We ran DFT-PBEsol on BeZn3Te4 [P-43m] (remark: without LO-TO splitting) and found that its highest optical phonon frequency at Γ is 429 cm-1.

We ran DFT-HSE06 on BiSbO4 (bismuth antimonate) [I4_1/a] (remark: without LO-TO splitting) and found that its highest optical phonon frequency at Γ is 736 cm-1. Experimentally, BiSbO4 (C2/c) has a highest zone-centre phonon of 783 cm⁻¹ (powder, Raman).